Relaxed structures from a DFT study of Sc on C's site in Si2CN4 (Aea2)

They can include metastable forms and reference structures, such as a clean host or a free molecule. Learned potentials proposed many of the starting structures, and made any amorphous part.

A periodic cell (C23N96ScSi48, charge +2, atomic moments summing to 0.6 μB), relaxed in r2SCAN with forces of up to 0.10 eV/Å left:
168
Lattice="0 -13.9259 0 0 0 -14.5487 10.9346 -6.963 -7.2743" pbc="T T T"
N 10.91 -7.782 -21.724
N 10.243 -17.379 -21.105
Si 10.446 -16.816 -19.458
Si 7.657 -17.988 -19.42
N 10.869 -15.171 -19.392
Si 8.748 -9.684 -19.371
C 10.929 -13.964 -19.339
C 8.211 -6.881 -19.153
N 8.016 -5.695 -19.2
N 8.41 -8.067 -19.05
N 8.913 -17.054 -18.687
N 7.527 -10.677 -18.657
N 10.25 -10.116 -18.636
Si 8.75 -16.676 -17.012
Si 7.675 -11.039 -16.974
Si 4.912 -9.739 -16.965
Si 10.411 -9.749 -16.962
Si 5.999 -4.087 -16.99
N 8.411 -15.044 -16.764
C 8.221 -13.854 -16.767
N 8.033 -12.665 -16.712
N 5.164 -8.09 -16.684
N 10.824 -8.138 -16.695
C 5.402 -6.906 -16.737
N 5.625 -5.719 -16.733
N 7.51 -17.624 -16.25
N 10.256 -17.055 -16.251
N 6.154 -10.68 -16.227
N 3.396 -10.211 -16.226
N 8.886 -10.069 -16.212
N 4.751 -3.122 -16.241
Si 7.679 -17.993 -14.577
Si 10.414 -16.692 -14.58
Si 0.501 -11.448 -14.587
Si 6.003 -11.087 -14.561
Si 4.899 -16.733 -14.55
Si 3.188 -9.905 -14.536
Si 8.726 -9.704 -14.54
Si 2.169 -4.243 -14.523
N 5.126 -15.08 -14.283
N 10.815 -15.082 -14.297
C 5.415 -13.907 -14.325
C 10.914 -13.881 -14.301
N 5.683 -12.732 -14.319
C 2.539 -7.103 -14.263
C 8.216 -6.887 -14.311
N 8.055 -5.694 -14.322
N 2.693 -8.304 -14.245
N 8.39 -8.079 -14.225
N 2.355 -5.905 -14.228
N 6.166 -17.643 -13.819
N 8.903 -17.041 -13.81
N 2.024 -11.034 -13.83
N 7.506 -10.681 -13.797
N 4.736 -10.174 -13.81
N 10.256 -10.062 -13.789
N 0.696 -3.652 -13.784
N 3.419 -3.303 -13.809
Si 5.991 -4.117 -12.153
Si 8.751 -16.693 -12.134
Si 2.21 -11.223 -12.101
Si 7.673 -11.063 -12.13
Si 4.92 -9.779 -12.143
Si 10.426 -9.804 -12.115
Si 0.491 -4.157 -12.124
Si 3.224 -2.901 -12.141
N 0.052 -5.793 -11.989
N 2.776 -15.214 -11.944
C 2.681 -14.018 -11.859
C 8.274 -13.868 -11.873
N 8.095 -12.676 -11.868
N 5.268 -8.14 -11.899
C 5.46 -6.949 -11.938
N 5.665 -5.759 -11.919
N 8.469 -15.059 -11.812
N 2.575 -12.822 -11.717
N 10.913 -8.183 -11.632
N 7.502 -17.64 -11.395
N 10.257 -17.14 -11.377
N 0.695 -10.804 -11.381
N 6.168 -10.711 -11.371
N 3.414 -10.187 -11.405
N 8.896 -10.071 -11.367
N 2.025 -3.878 -11.373
N 4.752 -3.183 -11.388
Si 7.614 -17.958 -9.721
Si 10.446 -16.817 -9.695
Si 4.882 -16.678 -9.726
Si 0.529 -11.1 -9.691
Si 6.043 -11.06 -9.692
Si 3.274 -9.784 -9.731
Si 8.78 -9.696 -9.703
Si 2.184 -4.169 -9.682
N 5.194 -15.029 -9.521
C 5.5 -13.864 -9.476
N 2.918 -8.153 -9.512
N 8.818 -7.965 -9.464
C 2.731 -6.966 -9.455
C 8.285 -6.848 -9.492
N 7.889 -5.728 -9.476
C 10.92 -13.994 -9.423
C 0.012 -13.903 -9.426
N 10.896 -12.778 -9.388
N 0.136 -12.706 -9.361
N 5.816 -12.702 -9.375
N 2.546 -5.779 -9.337
N 6.132 -17.594 -8.953
N 8.909 -17.112 -8.966
N 2.057 -10.735 -8.966
N 4.794 -10.124 -8.963
N 10.368 -9.968 -8.958
N 3.39 -3.155 -8.959
N 7.558 -10.592 -8.933
N 0.669 -3.784 -8.944
Si 8.775 -16.736 -7.287
Si 2.23 -11.083 -7.298
Si 7.746 -11.016 -7.258
Si 4.966 -9.732 -7.291
Si 0.508 -4.122 -7.272
Si 5.968 -4.054 -7.279
Si 3.223 -2.791 -7.282
Si 10.48 -9.535 -7.213
N 8.615 -15.047 -7.066
C 8.387 -13.853 -7.076
N 8.183 -12.656 -7.052
N 5.324 -8.093 -7.055
C 5.47 -6.893 -7.077
N 5.625 -5.696 -7.053
N 2.794 -15.106 -7.009
C 2.698 -13.905 -7.043
N 2.586 -12.705 -6.999
N 0.075 -5.718 -6.958
N 0.702 -10.711 -6.559
N 7.481 -17.591 -6.541
N 6.209 -10.683 -6.534
N 3.453 -10.122 -6.54
N 8.937 -9.951 -6.533
N 2.026 -3.785 -6.522
N 4.744 -3.105 -6.521
Si 0.542 -11.074 -4.907
Si 6.023 -11.058 -4.86
Si 3.277 -9.785 -4.866
Si 2.193 -4.183 -4.863
Si 4.895 -16.685 -4.842
C 0.051 -13.948 -4.652
N 0.149 -12.759 -4.717
C 5.418 -13.871 -4.607
N 5.665 -12.693 -4.636
N 2.814 -8.194 -4.567
C 2.698 -6.996 -4.614
N 2.57 -5.799 -4.594
N 5.146 -15.046 -4.509
N 6.147 -17.625 -4.112
N 2.055 -10.798 -4.132
N 4.782 -10.115 -4.097
N 0.671 -3.845 -4.082
N 3.389 -3.201 -4.096
Si 2.225 -11.161 -2.471
Si 0.514 -4.237 -2.408
Si 3.216 -2.922 -2.421
C 2.709 -14.027 -2.263
N 2.677 -12.834 -2.318
N 2.501 -15.244 -2.154
N 0.007 -8.242 -2.129
Sc 0.189 -0.791 -2.032
N 0.664 -10.996 -1.716
N 2.046 -3.945 -1.673
N 0.156 -13.491 -0.378

A periodic cell (C23N96ScSi48, charge -2, atomic moments summing to 0.6 μB), relaxed in r2SCAN:
168
Lattice="0 -13.9259 0 0 0 -14.5487 10.9346 -6.963 -7.2743" pbc="T T T"
N 10.221 -17.085 -21.054
Si 7.659 -18.058 -19.39
Si 10.378 -16.701 -19.379
Si 8.758 -9.741 -19.447
C 8.214 -6.939 -19.158
N 10.64 -15.049 -19.107
C 10.892 -13.872 -19.146
N 8.361 -8.133 -19.115
N 8.044 -5.746 -19.116
N 7.538 -10.73 -18.689
N 10.254 -10.111 -18.665
N 8.85 -17.072 -18.633
Si 8.711 -16.746 -16.954
Si 7.7 -11.098 -17.016
Si 4.972 -9.798 -17.028
Si 10.428 -9.774 -16.993
Si 5.974 -4.16 -16.973
N 5.492 -8.186 -16.932
N 8.098 -12.725 -16.76
C 5.538 -6.986 -16.828
C 10.933 -20.882 -16.744
C 8.208 -13.926 -16.738
N 10.847 -8.163 -16.7
N 5.598 -5.787 -16.686
N 8.317 -15.125 -16.648
N 6.179 -10.771 -16.261
N 7.494 -17.731 -16.218
N 10.226 -17.108 -16.206
N 3.459 -10.089 -16.245
N 8.907 -10.13 -16.247
N 4.776 -3.171 -16.236
N 3.648 -7.799 -14.684
Si 4.944 -16.75 -14.564
Sc 1.633 -14.019 -14.628
Si 6.004 -11.112 -14.582
Si 8.749 -9.813 -14.566
Si 3.393 -9.49 -14.595
Si 2.171 -4.097 -14.556
Si 7.652 -18.104 -14.546
Si 10.391 -16.782 -14.53
C 3.078 -6.757 -14.465
N 0.028 -1.077 -14.528
Si 0.779 -10.801 -14.422
N 5.402 -15.143 -14.284
C 5.508 -13.942 -14.332
N 5.61 -12.741 -14.316
N 8.371 -8.192 -14.265
C 8.194 -7 -14.308
N 8.017 -5.808 -14.289
N 10.752 -15.152 -14.241
N 2.542 -5.706 -14.207
N 6.134 -17.75 -13.8
N 8.877 -17.155 -13.78
N 7.537 -10.801 -13.838
N 10.263 -10.178 -13.824
N 4.823 -10.132 -13.828
N 0.662 -3.765 -13.828
N 3.417 -3.13 -13.83
N 2.03 -9.845 -13.699
N 1.342 -12.204 -13.635
Si 2.071 -11.193 -12.333
N 2.867 -15.016 -12.154
Si 7.67 -11.149 -12.156
Si 0.531 -4.103 -12.168
Si 3.253 -2.745 -12.159
Si 8.728 -16.801 -12.101
Si 4.901 -9.843 -12.134
Si 10.415 -9.833 -12.142
Si 5.967 -4.177 -12.122
C 8.2 -13.977 -11.898
N 8.042 -12.782 -11.9
N 10.791 -8.207 -11.879
C 5.425 -7.003 -11.876
N 5.578 -5.8 -11.856
N 8.356 -15.172 -11.84
N 5.27 -8.197 -11.832
N 0.188 -5.724 -11.834
C 2.74 -13.867 -11.717
N 7.492 -17.759 -11.369
N 2.586 -12.723 -11.394
N 6.164 -10.787 -11.404
N 0.671 -10.664 -11.354
N 3.413 -10.266 -11.428
N 8.895 -10.192 -11.416
N 2.043 -3.715 -11.392
N 4.764 -3.16 -11.391
N 10.245 -17.162 -11.348
Si 3.243 -9.869 -9.784
Si 7.663 -18.109 -9.688
Si 4.923 -16.767 -9.705
Si 10.405 -16.78 -9.667
Si 0.518 -11.096 -9.724
Si 6.004 -11.126 -9.722
Si 8.744 -9.817 -9.737
Si 2.204 -4.178 -9.743
N 8.332 -8.188 -9.55
C 2.73 -7.016 -9.568
C 5.466 -13.948 -9.466
N 2.889 -8.209 -9.541
C 8.191 -6.996 -9.496
N 2.575 -5.814 -9.537
N 5.24 -15.133 -9.43
N 10.698 -15.13 -9.443
N 5.686 -12.766 -9.441
N 0.081 -12.717 -9.435
N 8.024 -5.802 -9.405
N 6.143 -17.728 -8.95
N 7.511 -10.751 -8.977
N 4.757 -10.19 -8.978
N 10.227 -10.193 -8.988
N 0.695 -3.818 -8.973
N 3.417 -3.227 -8.958
N 8.875 -17.134 -8.946
N 2.021 -10.759 -8.942
Si 8.731 -16.747 -7.273
Si 2.19 -11.125 -7.282
Si 7.722 -11.073 -7.298
Si 4.926 -9.812 -7.31
Si 10.466 -9.589 -7.336
Si 0.547 -4.178 -7.297
Si 5.993 -4.156 -7.268
Si 3.258 -2.849 -7.288
N 8.301 -15.113 -7.071
C 2.72 -13.952 -7.06
C 8.208 -13.909 -7.074
N 5.275 -8.17 -7.076
C 5.456 -6.979 -7.068
N 2.877 -15.147 -7.047
N 2.562 -12.757 -7.016
N 8.106 -12.706 -7.023
C -0.001 -6.999 -7.029
N 0.18 -5.806 -7.027
N 5.63 -5.786 -7.003
N 6.174 -10.749 -6.565
N 8.91 -10.066 -6.571
N 7.496 -17.7 -6.517
N 0.685 -10.773 -6.503
N 3.419 -10.171 -6.534
N 2.053 -3.817 -6.528
N 4.766 -3.196 -6.523
Si 6.032 -11.113 -4.894
Si 3.263 -9.822 -4.852
Si 4.924 -16.744 -4.847
Si 0.546 -11.149 -4.823
Si 2.223 -4.154 -4.841
N 5.356 -15.132 -4.617
C 5.516 -13.938 -4.644
N 0.171 -12.78 -4.589
N 5.702 -12.748 -4.62
N 2.905 -8.178 -4.599
C 2.781 -6.976 -4.621
N 2.667 -5.773 -4.592
C 0.017 -0.049 -4.619
N 6.127 -17.732 -4.101
N 2.059 -10.788 -4.072
N 4.787 -10.193 -4.14
N 0.693 -3.839 -4.12
N 3.397 -3.116 -4.097
C 2.845 -13.893 -2.485
Si 2.221 -11.136 -2.365
Si 0.535 -4.158 -2.426
Si 3.244 -2.734 -2.402
C 0.011 -6.987 -2.194
N 0.261 -5.809 -2.173
N 2.431 -12.782 -1.957
N 2.87 -15.065 -1.914
N 2.05 -3.771 -1.693
N 0.713 -10.713 -1.614

A periodic cell (C23N96ScSi48, charge -3), relaxed in r2SCAN:
168
Lattice="0 -13.9259 0 0 0 -14.5487 10.9346 -6.963 -7.2743" pbc="T T T"
N 10.218 -17.096 -21.05
Si 7.649 -18.059 -19.379
Si 10.374 -16.709 -19.381
Si 8.755 -9.744 -19.448
C 10.881 -13.876 -19.155
C 8.213 -6.94 -19.156
N 10.639 -15.055 -19.111
N 8.356 -8.134 -19.115
N 8.047 -5.747 -19.11
N 7.532 -10.724 -18.685
N 10.249 -10.113 -18.659
N 8.843 -17.071 -18.629
Si 8.704 -16.743 -16.953
Si 7.691 -11.093 -17.014
Si 4.956 -9.796 -17.027
Si 10.424 -9.776 -16.989
Si 5.953 -4.15 -16.962
N 5.489 -8.183 -16.93
N 8.094 -12.719 -16.753
C 5.532 -6.983 -16.823
C 8.204 -13.92 -16.735
N 10.843 -8.164 -16.695
C 10.926 -6.956 -16.734
N 5.595 -5.784 -16.677
N 8.32 -15.118 -16.647
N 6.172 -10.765 -16.26
N 3.448 -10.081 -16.25
N 7.486 -17.725 -16.216
N 10.22 -17.104 -16.207
N 8.903 -10.13 -16.243
N 4.767 -3.156 -16.223
Sc 1.584 -13.954 -14.846
N 3.644 -7.789 -14.679
Si 4.937 -16.738 -14.553
Si 5.994 -11.113 -14.584
Si 8.743 -9.811 -14.562
Si 3.378 -9.485 -14.602
Si 2.171 -4.075 -14.554
Si 7.644 -18.099 -14.546
Si 10.384 -16.779 -14.532
C 3.073 -6.746 -14.464
Si 0.789 -10.796 -14.431
C 10.926 -13.954 -14.3
C 5.513 -13.942 -14.317
N 5.617 -12.741 -14.308
N 8.364 -8.189 -14.268
C 8.19 -6.997 -14.313
N 8.016 -5.804 -14.296
N 5.426 -15.144 -14.248
N 10.739 -15.144 -14.246
N 2.535 -5.695 -14.208
N 6.131 -17.753 -13.795
N 8.872 -17.153 -13.78
N 7.53 -10.798 -13.838
N 10.257 -10.17 -13.817
N 4.813 -10.131 -13.832
N 0.661 -3.741 -13.824
N 3.421 -3.127 -13.802
N 1.367 -12.198 -13.654
N 2.019 -9.827 -13.692
Si 2.064 -11.219 -12.336
Si 7.665 -11.152 -12.159
Si 0.525 -4.103 -12.171
Si 8.723 -16.807 -12.098
Si 4.892 -9.859 -12.138
Si 10.411 -9.82 -12.133
Si 5.972 -4.196 -12.12
Si 3.259 -2.767 -12.129
N 2.934 -15.054 -11.974
C 8.185 -13.984 -11.903
N 8.037 -12.788 -11.908
N 10.762 -8.191 -11.876
C 5.434 -7.024 -11.876
N 5.603 -5.825 -11.866
N 8.331 -15.18 -11.844
N 5.268 -8.216 -11.822
N 0.161 -5.725 -11.848
C 2.747 -13.884 -11.661
N 7.495 -17.774 -11.364
N 2.566 -12.728 -11.385
N 6.157 -10.801 -11.404
N 0.662 -10.674 -11.353
N 3.409 -10.281 -11.426
N 8.888 -10.199 -11.417
N 2.038 -3.744 -11.385
N 4.769 -3.205 -11.372
N 10.239 -17.15 -11.349
Si 3.238 -9.882 -9.786
Si 7.664 -18.121 -9.68
Si 4.925 -16.789 -9.697
Si 10.401 -16.769 -9.665
Si 0.511 -11.099 -9.725
Si 5.998 -11.141 -9.723
Si 8.739 -9.83 -9.735
Si 2.197 -4.187 -9.734
N 8.305 -8.203 -9.561
C 2.725 -7.025 -9.559
N 10.652 -15.11 -9.453
C 5.468 -13.968 -9.467
N 2.892 -8.218 -9.543
C 8.182 -7.01 -9.495
N 2.563 -5.825 -9.516
N 5.259 -15.155 -9.424
N 5.681 -12.784 -9.448
N 0.067 -12.717 -9.417
N 8.024 -5.815 -9.397
N 7.503 -10.765 -8.976
N 4.752 -10.205 -8.979
N 10.216 -10.208 -8.985
N 0.69 -3.818 -8.963
N 6.143 -17.746 -8.94
N 8.869 -17.14 -8.943
N 2.011 -10.759 -8.941
N 3.416 -3.24 -8.949
Si 8.731 -16.758 -7.268
Si 2.185 -11.121 -7.28
Si 7.716 -11.081 -7.294
Si 4.923 -9.821 -7.311
Si 10.458 -9.562 -7.34
N 10.906 -8.006 -7.291
Si 0.545 -4.169 -7.283
Si 5.99 -4.16 -7.256
Si 3.259 -2.846 -7.281
N 2.886 -15.141 -7.06
N 8.304 -15.122 -7.066
C 2.723 -13.946 -7.06
C 8.201 -13.92 -7.072
N 5.28 -8.178 -7.09
C 5.457 -6.986 -7.068
N 2.558 -12.753 -7.026
N 8.091 -12.717 -7.029
N 0.177 -5.8 -7.015
N 5.626 -5.793 -6.992
N 6.167 -10.755 -6.563
N 8.903 -10.078 -6.567
N 7.492 -17.705 -6.508
N 0.68 -10.763 -6.508
N 3.414 -10.163 -6.537
N 2.049 -3.804 -6.519
N 4.762 -3.202 -6.515
Si 6.024 -11.119 -4.888
Si 3.257 -9.81 -4.852
Si 4.923 -16.729 -4.837
Si 0.543 -11.138 -4.825
Si 2.233 -4.122 -4.824
N 5.434 -15.14 -4.651
C 5.521 -13.937 -4.636
N 0.132 -12.763 -4.622
N 5.723 -12.751 -4.618
N 2.929 -8.153 -4.618
C 2.796 -6.952 -4.627
N 2.674 -5.749 -4.591
C 0.002 -0.035 -4.623
N 6.117 -17.739 -4.093
N 2.044 -10.754 -4.082
N 4.782 -10.187 -4.143
N 0.693 -3.822 -4.114
N 3.4 -3.086 -4.085
C 2.908 -13.871 -2.688
Si 2.215 -11.173 -2.375
Si 0.546 -4.145 -2.417
Si 3.226 -2.65 -2.383
C 0.001 -6.975 -2.203
N 0.281 -5.804 -2.184
N 2.371 -12.802 -2.016
N 2.845 -15.006 -1.898
N 2.056 -3.754 -1.688
N 0.711 -10.685 -1.619

A periodic cell (C11N48ScSi24, charge -1), relaxed in r2SCAN with forces of up to 0.22 eV/Å left:
84
Lattice="10.9346 0 0 5.4673 -6.963 -7.2743 5.4673 6.963 -7.2743" pbc="T T T"
C 16.382 0.037 -14.33
Sc 10.916 0.037 -12.868
N 19.716 -1.038 -11.994
N 13.049 1.111 -12
C 13.609 0.024 -11.924
C 19.155 0.05 -11.921
N 14.069 -1.081 -11.804
N 18.695 1.154 -11.804
Si 7.654 -4.074 -9.716
Si 13.164 -4.106 -9.719
Si 10.418 -2.832 -9.736
Si 15.883 -2.797 -9.714
Si 11.413 2.903 -9.737
Si 16.88 2.874 -9.714
Si 14.175 4.149 -9.717
Si 8.668 4.179 -9.72
N 10.839 -1.172 -9.603
C 10.916 0.035 -9.587
N 10.992 1.243 -9.606
N 16.286 -1.163 -9.533
C 16.382 0.039 -9.546
N 16.476 1.241 -9.523
N 11.64 -3.763 -8.957
N 17.09 -3.738 -8.952
N 8.9 -3.123 -8.971
N 14.355 -3.113 -8.967
N 7.474 3.19 -8.968
N 12.931 3.196 -8.971
N 10.191 3.831 -8.958
N 15.675 3.817 -8.953
Si 11.465 -4.108 -7.283
Si 8.71 -2.784 -7.293
Si 14.17 -2.728 -7.293
Si 7.659 2.804 -7.294
Si 13.121 2.86 -7.292
Si 10.365 4.18 -7.285
Si 5.86 -4.09 -7.24
Si 15.971 4.167 -7.24
N 13.494 -1.176 -7.122
C 8.319 0.045 -7.101
C 13.509 0.03 -7.098
N 8.334 1.251 -7.128
N 11.041 -5.727 -7.014
N 8.338 -1.158 -7.024
N 13.49 1.233 -7.023
N 10.787 5.801 -7.03
N 5.165 -5.449 -6.728
N 5.732 5.528 -6.734
N 7.478 -3.723 -6.569
N 15.725 -2.784 -6.58
N 6.105 2.86 -6.579
N 14.352 3.799 -6.569
N 12.991 -3.784 -6.541
N 10.241 -3.129 -6.549
N 11.59 3.205 -6.548
N 8.839 3.857 -6.542
Si 7.563 -4.107 -4.915
Si 13.082 -4.123 -4.865
Si 10.343 -2.785 -4.865
Si 4.86 -2.7 -4.875
Si 6.036 2.773 -4.875
Si 11.486 2.86 -4.864
Si 8.747 4.197 -4.866
Si 14.267 4.181 -4.914
N 10.572 -1.121 -4.601
C 10.915 0.038 -4.621
N 11.256 1.197 -4.595
N 5.024 -1.09 -4.377
C 5.448 0.037 -4.422
N 5.872 1.164 -4.373
N 11.594 -3.694 -4.115
N 6.116 -3.627 -4.114
N 8.858 -3.274 -4.116
N 3.39 -3.22 -4.111
N 7.506 3.293 -4.11
N 12.972 3.348 -4.116
N 4.781 3.701 -4.114
N 10.236 3.77 -4.115
N 8.268 -1.18 -2.293
C 2.696 0.048 -2.278
C 8.201 0.026 -2.278
N 2.619 1.253 -2.292
N 2.796 -1.156 -2.239
N 8.107 1.23 -2.241

A periodic cell (C23N96ScSi48, charge +3), relaxed in r2SCAN:
168
Lattice="0 -13.9259 0 0 0 -14.5487 10.9346 -6.963 -7.2743" pbc="T T T"
N 10.827 -8.118 -21.544
N 10.221 -17.157 -21.069
Si 7.651 -18.043 -19.389
Si 10.391 -16.732 -19.366
Si 8.739 -9.742 -19.38
N 10.795 -15.111 -19.251
C 10.929 -13.913 -19.205
N 8.354 -8.124 -19.151
C 8.2 -6.928 -19.17
N 8.05 -5.733 -19.14
N 8.873 -17.068 -18.653
N 7.528 -10.724 -18.65
N 10.253 -10.106 -18.64
Si 8.716 -16.705 -16.971
Si 7.694 -11.073 -16.967
Si 4.964 -9.746 -16.988
Si 10.415 -9.742 -16.959
Si 5.985 -4.11 -16.974
N 8.342 -15.085 -16.71
C 8.207 -13.887 -16.731
N 8.069 -12.691 -16.691
N 5.268 -8.114 -16.709
N 10.802 -8.127 -16.69
C 5.429 -6.918 -16.731
N 5.572 -5.722 -16.688
N 7.497 -17.679 -16.23
N 10.24 -17.063 -16.237
N 6.172 -10.709 -16.228
N 3.442 -10.15 -16.224
N 8.898 -10.09 -16.212
N 4.754 -3.12 -16.231
Si 7.658 -18.046 -14.56
Si 10.398 -16.709 -14.561
Si 6.037 -11.088 -14.557
Si 0.63 -10.761 -14.574
Si 3.34 -9.764 -14.551
Si 4.925 -16.708 -14.545
Si 8.747 -9.737 -14.535
Si 2.221 -4.161 -14.523
N 5.252 -15.079 -14.291
N 10.785 -15.098 -14.256
C 5.454 -13.891 -14.314
C 10.912 -13.899 -14.291
N 5.633 -12.7 -14.283
N 2.853 -8.177 -14.294
C 2.724 -6.978 -14.313
C 8.197 -6.934 -14.284
N 2.57 -5.785 -14.281
N 8.027 -5.742 -14.286
N 8.376 -8.126 -14.202
N 6.142 -17.68 -13.81
N 8.882 -17.081 -13.809
N 2.09 -10.75 -13.794
N 7.549 -10.746 -13.8
N 4.824 -10.114 -13.796
N 10.281 -10.076 -13.787
N 0.707 -3.783 -13.769
N 3.41 -3.164 -13.8
Si 8.723 -16.763 -12.134
Si 2.212 -11.102 -12.083
Si 7.674 -11.137 -12.136
Si 4.964 -9.772 -12.112
Si 10.425 -9.834 -12.112
Si 0.53 -4.135 -12.074
Si 5.973 -4.139 -12.143
Si 3.258 -2.811 -12.113
N 2.867 -15.116 -11.869
C 2.716 -13.923 -11.898
N 2.555 -12.727 -11.886
C 5.474 -6.96 -11.884
N 0.131 -5.756 -11.855
N 5.595 -5.762 -11.887
N 8.449 -15.135 -11.772
C 8.258 -13.944 -11.846
N 8.089 -12.749 -11.846
N 5.364 -8.161 -11.812
N 10.916 -8.233 -11.55
N 7.5 -17.732 -11.387
N 10.234 -17.223 -11.39
N 6.167 -10.773 -11.378
N 0.684 -10.732 -11.38
N 3.436 -10.125 -11.382
N 8.887 -10.132 -11.382
N 2.052 -3.788 -11.363
N 4.777 -3.16 -11.376
Si 7.614 -18.095 -9.721
Si 10.376 -16.853 -9.74
Si 4.93 -16.729 -9.699
Si 0.522 -11.084 -9.694
Si 5.992 -11.107 -9.701
Si 3.27 -9.755 -9.704
Si 8.739 -9.816 -9.716
Si 2.209 -4.134 -9.682
C 0.004 -13.894 -9.45
C 8.359 -6.979 -9.467
N 7.948 -5.863 -9.494
N 10.837 -15.27 -9.391
N 5.346 -15.116 -9.425
C 5.524 -13.925 -9.436
N 0.142 -12.698 -9.421
N 5.721 -12.735 -9.381
N 2.914 -8.135 -9.44
N 8.893 -8.099 -9.384
C 2.749 -6.942 -9.448
N 2.586 -5.749 -9.396
N 8.892 -17.217 -8.955
N 2.047 -10.726 -8.969
N 10.277 -10.252 -8.973
N 4.78 -10.142 -8.955
N 6.136 -17.73 -8.948
N 7.498 -10.66 -8.939
N 0.688 -3.769 -8.948
N 3.418 -3.144 -8.948
Si 8.69 -16.755 -7.304
Si 2.212 -11.101 -7.304
Si 7.66 -11.089 -7.271
Si 10.403 -9.894 -7.255
Si 4.94 -9.775 -7.281
Si 0.53 -4.135 -7.279
Si 5.97 -4.138 -7.261
Si 3.253 -2.797 -7.273
N 8.438 -15.101 -7.127
C 8.26 -13.906 -7.119
N 8.11 -12.709 -7.075
N 2.847 -15.115 -6.967
C 2.714 -13.918 -7.032
N 2.569 -12.722 -7.018
N 5.331 -8.154 -7.019
C 5.47 -6.957 -7.026
N 5.623 -5.761 -6.976
N 0.101 -5.737 -6.979
N 0.687 -10.742 -6.554
N 7.493 -17.686 -6.522
N 6.16 -10.745 -6.524
N 3.425 -10.14 -6.535
N 8.892 -10.101 -6.532
N 2.052 -3.799 -6.531
N 4.771 -3.145 -6.521
Si 0.552 -11.127 -4.908
Si 3.274 -9.793 -4.866
Si 2.218 -4.196 -4.876
Si 4.916 -16.718 -4.846
Si 6.014 -11.098 -4.845
N 0.213 -12.82 -4.709
C 5.44 -13.909 -4.585
N 5.647 -12.722 -4.584
N 2.832 -8.199 -4.553
C 2.729 -7 -4.6
N 2.615 -5.8 -4.57
C 0.079 -0.072 -4.584
N 5.212 -15.092 -4.509
N 6.138 -17.679 -4.1
N 2.053 -10.797 -4.115
N 4.783 -10.136 -4.104
N 0.683 -3.885 -4.102
N 3.395 -3.192 -4.104
Si 2.264 -11.105 -2.452
Si 0.553 -4.322 -2.452
Si 3.247 -2.869 -2.439
N 2.578 -15.181 -2.166
C 2.728 -13.953 -2.225
N 2.672 -12.764 -2.21
C 0.033 -7.111 -2.16
N 0.176 -5.914 -2.126
Sc 0.291 -1.22 -1.96
N 0.697 -10.868 -1.692
N 2.008 -3.805 -1.664
N 0.21 -14.005 -0.198

A periodic cell (C11N48ScSi24, atomic moments summing to 0.7 μB), relaxed in r2SCAN with forces of up to 0.48 eV/Å left:
84
Lattice="10.9346 0 0 5.4673 -6.963 -7.2743 5.4673 6.963 -7.2743" pbc="T T T"
C 16.315 0.074 -14.268
N 19.29 -1.171 -11.928
C 19.159 0.024 -11.924
N 19.013 1.221 -11.852
N 13.796 -1.182 -11.773
C 13.627 0.012 -11.798
N 13.482 1.211 -11.737
Si 7.685 -4.06 -9.712
Si 13.074 -4.137 -9.665
Si 15.838 -2.846 -9.695
Si 10.384 -2.735 -9.691
Si 16.929 2.763 -9.675
Si 11.409 2.921 -9.664
Si 8.647 4.185 -9.667
Si 14.226 4.178 -9.643
N 10.708 -1.087 -9.465
N 16.11 -1.212 -9.417
C 16.366 -0.039 -9.447
C 10.876 0.108 -9.433
N 16.616 1.138 -9.415
N 11.037 1.302 -9.336
N 17.124 -3.716 -8.96
N 11.595 -3.686 -8.909
N 14.352 -3.269 -8.923
N 8.887 -3.132 -8.914
N 7.495 3.154 -8.911
N 12.921 3.327 -8.916
N 15.722 3.725 -8.918
N 10.192 3.931 -8.932
N 16.425 -5.801 -7.651
Si 5.955 -4.228 -7.301
Si 14.195 -2.848 -7.258
Si 13.084 2.823 -7.269
Si 11.418 -4.07 -7.241
Si 8.66 -2.828 -7.226
Si 7.668 2.749 -7.234
Si 15.921 4.017 -7.166
Si 10.334 4.215 -7.232
C 13.607 -0.022 -7.119
N 8.291 1.181 -7.053
N 13.351 1.157 -7.15
N 10.995 -5.693 -7.008
N 13.851 -1.202 -7.047
C 8.242 -0.023 -7.02
N 8.208 -1.227 -6.924
N 5.546 5.536 -6.892
N 10.693 5.841 -6.927
N 7.479 -3.858 -6.489
N 12.941 -3.761 -6.495
N 15.696 -3.224 -6.495
N 10.206 -3.097 -6.479
N 6.117 2.856 -6.49
N 11.571 3.228 -6.524
N 14.349 3.669 -6.495
N 8.817 3.821 -6.499
Si 11.449 2.861 -4.851
Si 14.209 4.163 -4.868
Si 7.632 -4.138 -4.797
Si 13.111 -4.135 -4.826
Si 4.894 -2.815 -4.839
Si 10.382 -2.793 -4.796
Si 5.965 2.748 -4.784
Si 8.675 4.16 -4.819
N 5.267 -1.191 -4.586
C 10.968 0.008 -4.563
N 11.132 1.198 -4.616
C 5.416 -0.002 -4.476
N 10.827 -1.189 -4.387
N 5.558 1.181 -4.286
N 6.109 -3.761 -4.07
N 11.583 -3.811 -4.076
N 3.367 -3.128 -4.069
N 8.847 -3.114 -4.062
N 7.487 3.156 -4.067
N 12.957 3.24 -4.103
N 4.768 3.796 -4.078
N 10.203 3.77 -4.094
N 2.674 1.24 -2.29
C 2.676 0.044 -2.244
N 2.53 -1.175 -2.115
C 8.275 0.036 -2.107
N 7.814 1.139 -2.129
N 8.814 -1.07 -2.031
Sc 11.101 -0.598 -1.278
